Calculated properties

In₂Ga₂AsSb₃ (P3m1, no. 156) by GGA-PBEsol (remark: without LO-TO splitting) -> maximum zone-center phonon frequency (no LO-TO splitting) 214 cm^-1
LaPdSi(110) surface (I4₁md, no. 109), 12.0 Å thick layer by MS-PBEl -> electronic DOS in a window of about ±0.2 eV centered on the Fermi energy 0.515 states/eV per atom
beta-BiFeO3 (Pnma), (100) surface, 5.5 Å film by PBEsol+DMFT (remark: not the ground state) -> calculated band-gap energy 2.94 eV
Mg₂Sc₂Co(110) surface (I4/mmm, no. 139), 8.8 Å thick layer by PET-OMat-S (machine-learned potential) -> surface energy σ 0.98 J m⁻²
InGaB₂As₄ (P1, no. 1), neutral vacant Ga site, relative to the pure elements, supercell of 32 atoms by HSE (remark: doubtful: it includes the strain energy of another functional's geometry) -> defect formation energy 2.88 eV
Nb₆CuAs₂ (P6̄2m, no. 189) by GGA-PBEsol (remark: doubtful: the cell is unstable against strain in DFT) -> elastic tensor component C11 194.5 GPa, elastic tensor component C12 272.6 GPa, elastic tensor component C13 143.2 GPa, elastic tensor component C33 267.8 GPa, elastic tensor component C44 82.42 GPa
PdGaO₂ (P6₃/mmc, no. 194) by SCAN (remark: doubtful: it includes the strain energy of another functional's geometry) -> ΔEf -1.47 eV atom⁻¹
KTlS₃ (Cc, no. 9), P on the S site (next to 2 S), 1 in every 24 substituted by HSE -> calculated largest eigenvalue gap in the neighborhood of the Fermi level 1.102 eV, calculated E_gap (HOMO-LUMO) 1.102 eV, net magnetic moment of the simulation cell (spin only) 1 μ_B, maximum site-projected spin moment 0.237 μ_B
CsClF₂ (Pnnm, no. 58), neutral vacant F site, relative to the pure elements, supercell of 32 atoms by HSE (remark: doubtful: it includes the strain energy of another functional's geometry) -> defect formation energy 2.13 eV
CrB-type ScSi (Cmcm, no. 63), Bi on the Sc site, dopant: Bi, 12.5% by HSE -> electronic DOS in a window of about ±0.4 eV centered on the Fermi energy 0.374 states/eV per atom
Nb₃SBr₇ (P3m1, no. 156) by r2SCAN+D3(BJ) -> lattice parameter along the a axis 7.115 Å, c-axis lattice parameter 6.328 Å, volumetric mass density 5.208 g/cm³, mean nearest-neighbor separation 2.558 Å, average interlayer distance d 6.329 Å; vs expt.: a = 7.101, c = 6.304 Å (single crystal, single-crystal X-ray diffraction)
CoPt₃Ni₄ (P4/mmm, no. 123) by r²SCAN -> ΔEf -0.08 eV atom⁻¹